Calculated properties

ordered Sn₀.₅Si₀.₅O₂ (I4̄), 2.5 GPa; GGA-PBEsol; average volume per atom 16 Å³/atom
h-BN (P6₃/mmc), uniaxial strain ε = -1.5% along [11̄00]; r²SCAN+rVV10; average volume per atom 9 Å³/atom; vs experiment: unstrained BN (P63/mmc): volume 9.04 Å³/atom (diffraction)